formula & symmetry & theory & V/N [Å3/atom] & measured \\
\hline
GeZrO4 & P21/m & SevenNet-l3i5 (machine-learned potential) & 12.0 & GeZrO4 (I41/a): volume 10.41 Å³/atom (diffraction) \\